First-principles data

| Formula | Space group | Method | Cell volume per atom [Å3/atom] | experiment |
|---|---|---|---|---|
| monoclinic Ca$_2$MnO$_6$V | P2$_1$/c | r2SCAN meta-GGA | 10.4 | - |
| low-temperature phase manganese bismuth | - | r2SCAN meta-GGA | 24.3 | volume 24.50 Å³/atom (diffraction) |